C3H9F6N3O2V2 (P2221): calculated and measured properties

### Volume
| source | value | notes |
|---|---|---|
| expt. | 10.21 Å³/atom | 93 K, diffraction |
| r²SCAN+U+rVV10 | 9.82 Å³/atom | calculated |